LDA gives a two-dimensional crystal of niobium diselenide (+2% biaxial strain in its plane) a lowest optical phonon at the zone centre (negative if imaginary) of 125.3 cm⁻¹. PBEsol predicts that Ta2I (No. 12) has a lowest optical phonon at the zone centre (negative if imaginary) of 38.92 cm⁻¹. SevenNet-l3i5 (machine-learned potential) predicts that Pb3Hf2SnO9 (No. 123) has a volume of 14.2 Å³/atom. HSE06 predicts that PZT 50/50 (No. 14) has a calculated band gap of 2.48 eV. GFN1-xTB (tight binding) gives Co2NiSi6 (No. 164) (+2.4% biaxial strain in the (11-20) plane) an energy relative to the unstrained cell of 7.963 meV/atom and a mean in-plane stress, positive in tension of 3.533 GPa. PBEsol gives ordered SnS0.5Se1.5 (No. 5) a mean electron mass of 0.18 m_e. PBE gives PbAu2O4 (No. 88) a calculated smallest direct gap of 0.869 eV. As measured, ZnTe (zinc blende, F-43m) has a highest zone-centre phonon of 177 cm⁻¹ (single crystal, 300 K, off-resonance Raman). PET-OMAD-S (machine-learned potential) gives zinc telluride (No. 186) (remark: without LO-TO splitting) a top optical phonon of 197 cm-1.